First-principles data

Zn2Au2YSr in C2/m | HSEsol | near-Fermi-level density of states (DOS, window half-width ≈ 0.4 eV) 0.547 states/eV per atom
Ga2Pd in Fm-3m | DFT-LDA | stiffness matrix element C44 25.64 GPa | polycrystalline Poisson's ratio ν (Hill average) 0.422 | polycrystalline longitudinal sound velocity 4.208 km/s | speed of sound (shear waves, polycrystal) 1.542 km/s | Debye temperature derived from elastic moduli 204.3 K
Rh7Co in Fm-3m | r2SCAN meta-GGA (remark: not the ground state) | near-Fermi-level density of states (DOS, window half-width ≈ 0.2 eV) 1.114 states/eV per atom | degree of spin polarisation around E_F -8.13 % | highest spin moment of any atom 2.326 Bohr magnetons
K3AlGa2O6 in C2/m | r2SCAN meta-GGA | wavenumber of the lowest-lying optical phonon at the Brillouin zone centre (negative if imaginary) 127.8 1/cm | orientationally averaged electronic relative permittivity ε_r,∞ 3.330 | zero-frequency electronic refractive index (directional average) 1.825
Al4PtRh3 in Pmmm, at 6 GPa | r2SCAN meta-GGA | near-Fermi-level density of states (DOS, window half-width ≈ 0.2 eV) 0.252 states/eV per atom
In6As5N in P31m, +0.5% biaxial strain in the (10-10) plane | DFT (PBEsol) (remark: without LO-TO splitting) | maximum zone-center phonon frequency (no LO-TO splitting) 475 1/cm
IrFeSrSe6 in P312 | DFT (PBEsol) | stiffness matrix element C13 38.80 GPa | stiffness matrix element C33 41.88 GPa | stiffness matrix element C44 20.76 GPa | highest spin moment of any atom 1.159 Bohr magnetons | polycrystalline Poisson's ratio ν (Hill average) 0.342 | polycrystalline longitudinal sound velocity 3.399 km/s
Ni2PtCoFe2 in P4mm, -2.4% biaxial strain in the (110) plane, other dimensions held | r2SCAN+rVV10 | magnetization M 1.56 μB per atom
Hf2ZnCu in P4/mmm | DFT (PBEsol) | product of resistivity and electron mean free path, averaged over directions 11.12 10⁻¹⁶ Ω m² | basal-plane ρλ 10.76 10⁻¹⁶ Ω m² | ρ_0 × λ (∥ c) 11.91 10⁻¹⁶ Ω m² | polycrystalline Poisson's ratio ν (Hill average) 0.380 | polycrystalline longitudinal sound velocity 3.864 km/s | speed of sound (shear waves, polycrystal) 1.702 km/s
Al3Ga2P4As in Imm2, at 8 GPa | PET-OMAD-S (machine-learned potential) (remark: without LO-TO splitting) | maximum zone-center phonon frequency (no LO-TO splitting) 495 1/cm
Pd2PtTi in P4/mmm, on the lattice of HfPtPd2 | r2SCAN meta-GGA | calculated band gap E_g 0.00 eV
dititanium oxide in Pnnm | DFT (PBEsol) | intrinsic resistivity at 300 K 28.5 μΩ cm
NiAs-type CuSn | TM | near-Fermi-level density of states (DOS, window half-width ≈ 0.2 eV) 0.301 states/eV per atom | average band velocity magnitude at E_F 11.33 10⁵ m/s
Ga2In2Sb3As in P3m1 | r2SCAN meta-GGA (remark: without LO-TO splitting) | maximum zone-center phonon frequency (no LO-TO splitting) 217 1/cm
Co6VTiSc4 in C2/m | PET-OMat-S (machine-learned potential) | heat of formation -0.31 eV atom⁻¹
Cu3SbS4 in P-43m | revTPSS | near-Fermi-level density of states (DOS, window half-width ≈ 0.2 eV) 0.259 states/eV per atom
manganese disilicide in P6222 | MACE-MPA-0 (machine-learned potential) | stiffness matrix element C44 192.1 GPa | polycrystalline Poisson's ratio ν (Hill average) 0.257 | polycrystalline longitudinal sound velocity 9.928 km/s | speed of sound (shear waves, polycrystal) 5.681 km/s | Debye temperature derived from elastic moduli 835.6 K
MgZr3 in Fmmm | vdW-DF2 | mean atomic volume 23.5 Å³ per atom
Pb5SeTe4 in C2/m | DFT-LDA | mean atomic volume 31.8 Å³ per atom
hafnium dichloride in R3m | PET-OMat-S+D3(BJ) (machine-learned potential) | highest Γ-point phonon frequency of the simulation cell 297.4 1/cm
NbAg2LiSe4 in P-42m | PBE0 | calculated band gap E_g 2.74 eV
ZnBa2SeO6 in Fm-3m, +2.4% biaxial strain in the (001) plane, other dimensions held | r2SCAN+D3(BJ) | strain energy E_s 11.58 meV/atom | average of the two in-plane principal stresses (tension taken as positive) 5.537 GPa
BaZnBO3F in P-6, +1% biaxial strain in the (11-20) plane | PET-MAD-S 1.6 (machine-learned potential) | mean atomic volume 13.7 Å³ per atom; vs measured: unstrained BaZnBO3F (P-6): volume = 13.59 Å³/atom (diffraction)
Ge2Si3C2 in R3m, at 6 GPa | r2SCAN meta-GGA | wavenumber of the lowest-lying optical phonon at the Brillouin zone centre (negative if imaginary) 51.74 1/cm